| Compound | Symmetry | Case | Functional | Enthalpy of formation [eV per atom] | expt. |
|---|---|---|---|---|---|
| TiTaO4 | Cmmm | - | r2SCAN+rVV10 | -3.17 | - |
| Ag2 B1 In1 Se4 | I4̄ | - | r2SCAN | -0.33 | - |
| Fe1 Ga1 O6 Rh2 | Pc | - | r2SCAN+U | -1.45 | - |
| Ce1 Cu2 O4 Sr1 | C2/m | - | r2SCAN+U | -2.41 | - |
| As1 Pt3 Te1 | R3̄m | - | r2SCAN+D4 | -0.28 | - |
| Na2ZnSnS4 | Pc | - | r2SCAN+rVV10 | -0.98 | - |
| ordered In₀.₂₅Ga₀.₇₅N | P6₃mc | - | HSE06 | -0.37 | - |
| Ta2Nb4PtAl | Pmmm | - | r2SCAN | -0.35 | - |
| Ag1 Ca2 O3 | P1̄ | - | r2SCAN | -2.20 | - |
| NaI (sodium iodide) | P6₃/mmc | nonmagnetic calculation | r2SCAN | -1.43 | NaI (Fm-3m): formation enthalpy = -287.9 kJ/mol (298 K, thermochemical table) |
| Fe1 K1 O4 Pt1 | P2/m | - | r2SCAN+U | -1.38 | - |
| Pd2B | R-3m | - | rev-vdW-DF2 | -0.19 | - |